DFT results

WMo2 in Fmmm by DFT-PBEsol => volume 15 Å³ per atom
zinc metasilicate in R32, neutral Va_Zn, 40-site supercell by DFT-PBE => total magnetic moment per cell 1.946 μB, max. atomic spin moment ms 0.193 μB
perovskite barium tin oxide by DFT-r2SCAN => longitudinal wave speed cL in a polycrystal 6.426 km s⁻¹, shear sound speed (polycrystalline) 3.790 km s⁻¹, elastic Debye temperature θD 517.0 K [experimental value: longitudinal speed of sound 6.37 km/s (at 95% of full density, at room temperature, by ultrasonic pulse-echo, on a polycrystal), transverse speed of sound 3333 m/s (cubic, single crystal, 298 K, flux-grown), Debye temperature 497 K (cubic, single crystal, calorimetric)]
(110)-oriented RuNiAl2 surface in P4/mmm, 10.5 Å slab by DFT-PBE => density of states N(E) averaged over approximately EF ± 0.2 eV 0.520 states/eV per atom
(100)-oriented lutetium nickel borocarbide surface in I4/mmm, 6.9 Å slab by DFT-r2SCAN => density of states N(E) averaged over approximately EF ± 0.2 eV 0.463 states/eV per atom
(11-20)-oriented Sn2GeSeTe2 surface in P3m1, 8.5 Å slab by HSEsol => VBM depth below vacuum 5.1 eV
NiCu in C2/m by DFT-PBEsol => minimum distance between any two atoms 2.435 Å
(0001)-oriented β-silicon nitride surface, 7.3 Å slab by HSE06@PBE => VBM depth below vacuum 6.7 eV
Ni2TlS2 in I4/mmm, neutral Tl_Ni, 25-site supercell by DFT-r2SCAN => density of states N(E) averaged over approximately EF ± 0.4 eV 0.753 states/eV per atom
L12 HfRh3, Sc_Hf, 1/8 substitution by DFT-PBE => substitution energy E_sub 0.7 eV
(11-20)-oriented MgS2 surface in R-3m, 3.9 Å slab by DFT-r2SCAN => calculated lowest direct bandgap 2.345 eV
HfZrBr8 in P2 by rev-vdW-DF2 (remark: doubtful) => CBM effective mass 5.11 m0
(10-10)-oriented Mg2SnS3 surface in P-3m1, 6.6 Å slab by optB86b-vdW => VBM depth below vacuum 5.9 eV
Y2Sc2AlN5 in Cm, neutral Va_N (next to 1 Al), 30-site supercell by DFT-r2SCAN => maximum host-atom displacement 0.108 Å
Co3Pd in Imm2, (100) surface, 5.1 Å film by DFT-PBE => work function Φ 4.1 eV
Hf2TiVO8 in P-1 by AM05 (remark: doubtful) => density of states N(E) averaged over approximately EF ± 0.4 eV 0.280 states/eV per atom, spin polarisation near the Fermi level 94.88 %
Ir4C in Pm-3m by DFT (LDA) => density of states N(E) averaged over approximately EF ± 0.4 eV 1.109 states/eV per atom
vanadium mononitride in P6_3/mmc, neutral Va_V (site 2 of 2), 32-site supercell by DFT-PBE => average outward displacement of the defect's nearest neighbors 0.036 Å, maximum host-atom displacement 0.093 Å
In2Bi in P-6m2 by DFT-PBEsol => lattice parameter a 5.473 Å, c-axis lattice parameter 3.214 Å, density ρ 8.734 g/cc, mean NN distance 3.178 Å, minimum distance between any two atoms 3.160 Å
2H-gallium(II) sulfide, two-dimensional (2D) nanosheet, 1L by HSE06@PBE => electron affinity χ 3.5 eV
W in Im-3m by rSCAN => density of states N(E) averaged over approximately EF ± 0.4 eV 0.415 states/eV per atom
(100)-oriented Ga2AlSbAs2 surface in I-4m2, 8.2 Å slab by HSE06@PBE => electron affinity χ 3.7 eV
(100)-oriented BaCu2As2 surface in I4/mmm, 6.3 Å slab by r²SCAN+D3(BJ) => calculated band-gap energy 0.0 eV
(10-10)-oriented 4H-silicon carbide surface, H-terminated 10.7 Å slab by DFT-PBEsol => electron affinity χ 2.5 eV
orthorhombic BaBr2 in Pnma, (001) surface, 19.7 Å film by DFT-r2SCAN => E_surf 0.3 J/m^2
YHg in Pm-3m by DFT-PBEsol => density of states N(E) averaged over approximately EF ± 0.4 eV 0.954 states/eV per atom
GeSi9C2 in P3m1 by PET-OMAD-S (machine-learned potential) => formation energy from the elements 0.3 eV/atom
ZrSn3S8 in R-3m by DFT-PBEsol (remark: doubtful) => mean electronic dielectric constant ε∞ 8.832, static refractive index n(0) averaged over directions 2.972
rutile GeO2 in P42/mnm, (001) surface, 7.2 Å film by DFT-r2SCAN => electron affinity χ 6.3 eV
Sn2S3Se in Cm, two-dimensional (2D) nanosheet, 2-layer slab by HSE06@PBE => calculated band-gap energy 1.7 eV
(010)-oriented In4P2AsSb surface in Cm, 4.4 Å slab by PET-OMAD-S (machine-learned potential) => E_surf 0.5 J/m^2
(11-20)-oriented CuPt-type Ga2AsSb surface, 8.3 Å slab by DFT-PBEsol => calculated band-gap energy 0.8 eV [experimental value: bulk GaAs0.5Sb0.5 (alloy, F-43m): band gap 0.81 eV]